DFT results

[r²SCAN+rVV10] La2CoTiS5 in #62: net moment = 0.0 μB/atom
[r²SCAN+U] perovskite potassium nickel trifluoride in #221: bulk modulus = 86 GPa; vs experiment: bulk modulus 85 GPa (from the measured elastic constants of Rousseau et al. 1974)
[r2SCAN] Mn2Ga in #194: calculated band gap = 0.0 eV; vs experiment: Mn2Ga (tetragonal DO22, I4/mmm): band gap 0 eV (a metal, no gap)
[r²SCAN+rVV10] Cr2RuS5 in #2: density = 4.74 g/cm³, energy above competing phases = 54 meV/atom, cohesive energy = 4.58 eV/atom
[r²SCAN+rVV10] La2TiWS6 in #4: volume = 20 Å³/atom
[r2SCAN] MgSc2O4 in #227: density = 3.54 g/cm³, energy above competing phases = 45 meV/atom, cohesive energy = 6.58 eV/atom
[r²SCAN+U] ZrV2O6 in #60: density = 5.23 g/cm³, energy above competing phases = 11 meV/atom
[r²SCAN+U+rVV10] Ni(OH)F in #160: energy of formation = -1.6 eV/atom
[r2SCAN] MnGa in #141, (114) slab: work function = 4.3 eV
[r²SCAN+U] Co2Fe6VO8(PO4)3 in P1 (remark: not an altermagnet): spin polarisation of a current along its best direction = 0.00 %, largest altermagnetic splitting = 0.00 eV, mean altermagnetic splitting = 0.000 eV
[r²SCAN+rVV10] PdAs2S4 in #14: volume = 21 Å³/atom
[r2SCAN] YSc2Ge in #62, treated as non-magnetic: density = 4.32 g/cm³, cohesive energy = 4.57 eV/atom, states at Fermi level = 1.227 per eV per atom